DFT results

GW (G0W0@PBE) run on KTaO3 [Pm-3m], -1.5% uniaxial deformation along [110] finished: calculated min. direct gap = 4.046 eV; vs experiment: unstrained KTaO3 (Pm-3m): smallest direct gap = 4.35 eV (single crystal, spectroscopic ellipsometry)
DFT (PBEsol) run on Ca2TiSnO6 [P4/mmm] finished: lattice parameter a = 3.944 Å, unit-cell parameter c = 7.854 Å, crystal density = 4.659 g/cm^3, mean nearest-neighbour (NN) spacing = 2.094 Å